At the PBE+D3(BJ) level, 1T-hafnium(IV) selenide (space group P-3m1) shows a computed minimum vertical band gap of 1.379 eV. In the lab, HfSe2 (P-3m1) shows a smallest direct gap of 2.02 eV (1T, reflectivity). According to DFT (PBEsol), a two-dimensional (2D) nanosheet of SnGeO2 (uniaxially strained by +1.2% along a shortest lattice vector) has a computed minimum vertical band gap of 3.095 eV. According to HSE06 hybrid DFT, Ca6SnGeO2 (space group P4/mmm) (+1.2% biaxial strain in the (001) plane) has a computed minimum vertical band gap of 0.297 eV. According to r2SCAN meta-GGA, WMo3Se5Te3 (space group P3m1) has a computed minimum vertical band gap of 0.247 eV.